Calculated properties

| formula | symmetry | case | theory | remark | result | experiment |
|---|---|---|---|---|---|---|
| stannite copper cadmium tin selenide | - | - | SOGGA | - | mean atomic volume 23.8 A^3/atom | volume = 24.26 Å³/atom (diffraction) |
| triclinic Al$_4$P$_2$Sb$_3$Sc | #1 | - | r2SCAN | - | mean atomic volume 26.5 A^3/atom | - |
| In3Ga5P2As6 | R3m | at 3 GPa | MACE-MPA-0 (machine-learned potential) | - | mean atomic volume 24.1 A^3/atom | - |
| orthorhombic LiO$_2$ (lithium superoxide) | #71 | - | PBEsol | - | bulk resistivity at room temperature 53.2 uOhm cm | - |
| rhombohedral Nb$_2$InC (niobium indium carbide) | #166 | - | LDA (VWN) | - | calculated band gap 0.00 eV | Nb2InC (P63/mmc): band gap = 0 eV (a metal, no gap) |
| orthorhombic BiCoS | #31 | - | HSE06 | - | mean atomic volume 18.1 A^3/atom | - |
| monoclinic Al$_2$As$_3$B$_2$P | #6 | - | HSE06 | - | mean atomic volume 17.2 A^3/atom | - |
| hexagonal Al$_2$GaN$_3$ | #186 | under 12 GPa | r2SCAN | - | mean atomic volume 10.2 A^3/atom | - |
| orthorhombic InAsO$_4$ (indium orthoarsenate) | #63 | - | TM | - | mean atomic volume 12.9 A^3/atom | - |
| Mg3Hg2Se5 | R3m | - | evGW0@r2SCAN | - | calculated lowest direct bandgap 1.432 eV | - |
| monoclinic O$_2$Ra$_2$Rb$_2$S | #12 | - | r2SCAN+D4 | doubtful | hole effective mass m$_h$* harmonically averaged over directions 1.245 m0 | - |
| tetragonal GeO$_4$Sn | #119 | under 20 GPa | rigid-ion Morse (force field) | - | mean atomic volume 10.7 A^3/atom | - |